We ran DFT (PBE) on rock-salt PbSe (+0.75% biaxial strain in the (001) plane) and found that its volume is 30.7 Å^3/atom. In the lab, unstrained PbSe (Fm-3m) shows a volume of 28.45 Å³/atom (120 K, diffraction).